Simulation summary

Ag3In (I4/mmm), +1.6% uniaxial strain along [001], other dimensions held / DFT (PBEsol) / density of states within about 0.2 eV of the Fermi level 0.300 states/eV per atom / mean Fermi velocity 12.20 10⁵ m/s / energy relative to the unstrained cell 1.746 meV/atom / uniaxial stress, positive in tension 1.771 GPa
triclinic C5H3BrN2O2 (P1, #1), at 4 GPa / HSE06+D3 / volume 10.2 Å³/atom
Y3AlO6 (R3), at 9 GPa / HSE06@PBE / theoretical smallest direct gap 6.508 eV
LiCd2GaSe4 (I-4) / hybrid DFT (HSE06) / theoretical band gap 2.24 eV
tetragonal Co2Ni9As (P4/mmm, #123), -2.4% biaxial strain in the (001) plane / v2-sregTM / net magnetic moment 0.70 μB/atom
cubic FrKGaAgCl6 (F-43m, #216) / DFT (PBEsol) / median energy of the optical transitions 7.857 eV / Poisson's ratio (Hill average) 0.342 / longitudinal speed of sound in a polycrystal 3.481 km/s / transverse speed of sound in a polycrystal 1.704 km/s / elastic Debye temperature 193.0 K
orthorhombic Cu2GeSe3 (Imm2) / DFT (PBEsol) / volume 21.2 Å³/atom; vs measured: Cu2GeSe3 (Cc): volume = 21.48 Å³/atom (293 K, diffraction)
Mg3Nb6O11 (P-3m1), +0.75% biaxial strain in the (10-10) plane / LC-ωPBE / theoretical smallest direct gap 6.759 eV